First-principles data

Al3CuCo3 (#160), uniaxial [0001] strain of +3% by HSEsol => average DOS within approximately ±0.2 eV of the Fermi level 0.350 states/eV per atom, spin polarization ratio near the Fermi energy -32.01 %, largest on-site spin moment 2.124 Bohr magnetons
Ni4Co2Fe6Mn3 (#2) by PET-OMat-S (machine-learned potential) => volume 10.8 Å3/atom
Ti3ScP2 (#107) by PET-OMat-S (machine-learned potential) => enthalpy of formation -1.08 eV atom⁻¹
PtSi4 (#68), at p = 5 GPa by r2SCAN => volume 14.8 Å3/atom
aluminum (Al) (#229), at p = 5 GPa by OFR2 => volume 15.3 Å3/atom; vs expt.: Al (Fm-3m) at ambient pressure: volume 16.41 Å³/atom (diffraction)
rutile chromium dioxide by PBEsol (remark: not the ground state) => average DOS within approximately ±0.2 eV of the Fermi level 0.719 states/eV per atom, largest on-site spin moment 1.452 Bohr magnetons
osmium(VIII) oxide (OsO4) (#121), at p = 1 GPa by HSE06+D3 => calculated bandgap energy 4.47 eV
cinnabar cadmium telluride (#152) by PBEsol => median optical excitation energy 3.203 eV
VSrF6 (#166) by LDA (remark: doubtful: it includes the strain energy of another functional's geometry) => enthalpy of formation -3.48 eV atom⁻¹
In2S3 (R-3c), +0.75% uniaxial strain along [0001] by r2SCANh => calculated bandgap energy 1.60 eV; vs expt.: unstrained In2S3 (beta, tetragonal, I41/amd): band gap 2.0 eV (single crystal, optical absorption)
C4H10N4Se2 (#2), at p = 4 GPa by HSE06+D3 => effective mass of electrons 2.03 m₀
Ti4C3O (#65) by GFN1-xTB (tight binding) => volume 9.8 Å3/atom